Q: What does r²SCAN+rVV10+SOC give for SnGe3Pb6 in I-4m2, #119?
A: The E_f is 0.24 eV per atom.

Q: What does HISS give for ZrTiMoN3 in P312?
A: The computed bandgap energy is 0.00 eV.

Q: What does optB88-vdW give for PbAlHf4 in I422, #97?
A: The average DOS within approximately ±0.2 eV of the Fermi level is 0.631 states/eV per atom.

Task: estimate the DFT (PBEsol) result for Zn2CdSe2Te in Cmc2_1, #36.
Answer: transverse sound velocity vt of the polycrystalline aggregate 1.949 km/s and elastic-constant Debye temperature TD 220.0 K

Q: What does DFT (PBEsol) give for SrBaAs2 in P-6m2, #187 (on the lattice of BaCaAs2)?
A: The average DOS within approximately ±0.2 eV of the Fermi level is 0.101 states/eV per atom.

Task: estimate the DFT (r2SCAN) result for Al3InAs3Sb in P3m1, #156.
Answer: E_f -0.44 eV per atom

Task: estimate the DFT (PBEsol) result for V2PbO6 in C2/m, #12.
Answer: ⟨dNN⟩ (Pb site, 6-fold coordination) 2.476 Å

Q: What does hybrid DFT (HSE06) give for BiLi2K in Pmmn, #59?
A: The E_f is -0.58 eV per atom.

Task: estimate the DFT (r2SCAN) result for CuIn3As2Se2 in P-4m2.
Answer: computed bandgap energy 0.00 eV

Task: estimate the rev-vdW-DF2 result for CuP in Cmcm.
Answer: average volume per atom 15.1 Å³ per atom

Q: What does DFT (r2SCAN) give for K2In2SiGe3O12 in P1?
A: The cell parameter a is 5.574 Å, the unit-cell parameter b is 6.957 Å, the c-axis lattice parameter is 7.024 Å, the theoretical density is 4.715 g/cm^3 and the avg. NN distance rNN is 1.842 Å.

Task: estimate the optB86b-vdW result for ZrYBa2O6 in C2/m, #12 (+2.4% biaxial strain in the (001) plane).
Answer: average DOS within approximately ±0.2 eV of the Fermi level 1.012 states/eV per atom

Q: What does r²SCAN+D3(BJ) give for KTe in Pbam, #55 (-1.6% biaxial strain in the (001) plane)?
A: The computed smallest direct gap is 1.263 eV.

Q: What does PET-OMat-S (machine-learned potential) give for TaNbCo6 in Fm-3m?
A: The E_f is -0.20 eV per atom.

Q: What does DFT (PBEsol) give for ZnPt2MgBa in I-4m2, #119?
A: The average volume per atom is 21.1 Å³ per atom.

Q: What does MS-B86bl give for CsPbGaCl6 in P312?
A: The average volume per atom is 38.2 Å³ per atom.

Q: What does MVS give for NaMgBN2 in I-4m2?
A: The harmonic mean of the directional hole effective masses is 1.531 m₀.

Task: estimate the rev-vdW-DF2 result for Zn2SrBa3As2Sb2 in Pm, #6.
Answer: computed smallest direct gap 0.358 eV

Q: What does vdW-DF-cx give for GaNi2Ti3 in P4/mmm, #123 (on the lattice of Sc3Ni2Ga)?
A: The average DOS within approximately ±0.2 eV of the Fermi level is 1.373 states/eV per atom, the spin polarization near EF is 8.58 % and the maximum local spin moment is 0.451 μB.

Task: estimate the DFT (PBEsol) result for InPd3 in Pmm2, #25.
Answer: average DOS within approximately ±0.2 eV of the Fermi level 0.534 states/eV per atom, avg. Fermi velocity vF 3.934 10⁵ m/s, VRH shear modulus G 33.45 GPa, Hill-averaged Young's modulus 94.08 GPa, orientationally averaged unscreened plasma frequency 4.165 eV and ⟨ρλ⟩ (orientational average) 14.68 10⁻¹⁶ Ω m²

Q: What does DFT (r2SCAN) give for Ca3Zn in Pm-3m (on the lattice of Ca3Mg) (remark: doubtful)?
A: The min. optical phonon freq. at Γ (imag. as negative) is 15.92 cm⁻¹.

Q: What does hybrid DFT (HSE06) give for AlCo2Ge2 in P-3m1, #164?
A: The second-order elastic constant C33 is 404.7 GPa, the second-order elastic constant C44 is 62.90 GPa, the Poisson's ratio (Voigt–Reuss–Hill average) is 0.290, the aggregate compressional wave velocity VP is 5.918 km/s, the transverse sound velocity vt of the polycrystalline aggregate is 3.216 km/s and the elastic-constant Debye temperature TD is 454.2 K.

Task: estimate the optPBE-vdW result for Al4Ag in C2/m, #12 (on the lattice of AgZn4).
Answer: average DOS within approximately ±0.2 eV of the Fermi level 0.353 states/eV per atom

Q: What does DFT (PBEsol) give for PbCdMgSiPAs3 in P1, #1?
A: The transverse sound velocity vt of the polycrystalline aggregate is 2.177 km/s and the elastic-constant Debye temperature TD is 246.3 K.

Q: What does SevenNet-0 (machine-learned potential) give for Sn2CdMgP2As2 in P1, #1?
A: The transverse sound velocity vt of the polycrystalline aggregate is 1.931 km/s and the elastic-constant Debye temperature TD is 214.9 K.

Task: estimate the mBEEF result for BeHgZn2S4 in R3m (-0.75% uniaxial strain along [1-100]).
Answer: computed bandgap energy 1.56 eV

Task: estimate the r²SCAN+SOC result for LaLuAg2Cu2Zn6 in Imm2 (+0.8% biaxial strain in the (010) plane).
Answer: average DOS within approximately ±0.4 eV of the Fermi level 0.456 states/eV per atom

Measurements on SiSe2 (bulk chain structure of edge-sharing tetrahedra, Ibam) find a highest zone-centre phonon of 515 cm⁻¹ (Raman).
Q: What does DFT (PBEsol) give for SiSe2 in I-42d, #122 (remark: without LO-TO splitting)?
A: The highest optical phonon frequency at Γ is 443 cm⁻¹.

Q: What does B3LYP+SOC give for CdIn2GeSbAs3 in Cm (remark: doubtful)?
A: The computed bandgap energy is 0.37 eV.

Q: What does DFT (PBEsol) give for ScInN2 in I41/amd (at 2.5 GPa)?
A: The min. optical phonon freq. at Γ (imag. as negative) is 142.5 cm⁻¹, the mean phonon thermal conductivity κph at a temperature of 300 K is 13.74 W/(m K), the in-plane (⊥ c) lattice thermal conductivity at 300 K is 14.18 W/(m K), the c-axis κ_lat at 300 K is 12.87 W/(m K) and the isotopically pure lattice thermal conductivity κ_pure at 300 K, averaged over x, y and z is 13.75 W/(m K).

Q: What does TASK give for LuKO2 in P6_3/mmc, #194?
A: The average electron effective mass is 0.74 m₀.

Experimentally, V2CGe (P63/mmc) has a resistivity of 36 μΩ cm (300 K).
Q: What does DFT (r2SCAN) give for V2CGe in P6_3/mmc, #194?
A: The intrinsic resistivity at 300 K is 29.4 micro-ohm cm.